| formula | space group | system | experiment | method | remark | result |
|---|---|---|---|---|---|---|
| α-CsCl(110) surface | - | 8.4 Å film | bulk CsCl (Pm-3m): band gap 8.3 eV | r2SCAN | - | calculated E_gap 5.06 eV |
| In2GaAlSb4 | P-42m | Mg substituting for In, 25% Mg | - | PBE | - | calculated energy gap between occupied and unoccupied states 0.000 eV |
| In2BiTe3 | No. 164 | - | - | PBEsol | - | lowest zone-center optical phonon frequency (negative if imaginary) 51.10 1/cm |
| PdSe | P63/mmc | (11-20) surface, 5.7 Å film | - | r2SCAN | - | electronic density of states near the Fermi level (within about 0.4 eV) 0.564 states/eV per atom |
| GeSi15 | No. 156 | neutral interstitial Si (Si_i), 48-atom cell | - | PBE | doubtful | total magnetization of the cell 0.228 μ_B; maximum spin magnetic moment on a single atom 0.063 μ_B |
| BeCdSn2P4 | I-4 | (100) surface, 14.2 Å film | - | r2SCAN | - | CBM depth below vacuum 4.69 eV |
| CeCo2Si2 | No. 139 | substitutional La impurity at the Ce site (LaCe), 1 in 5 | - | rev-vdW-DF2 | - | electronic density of states near the Fermi level (within about 0.4 eV) 1.148 states/eV per atom |
| chalcopyrite AgGaTe2 | - | substitutional Pb impurity at the Ga site (PbGa), 1 in 8 | - | r2SCAN+rVV10 | doubtful | total magnetization of the cell 0.500 μ_B; maximum spin magnetic moment on a single atom 0.046 μ_B |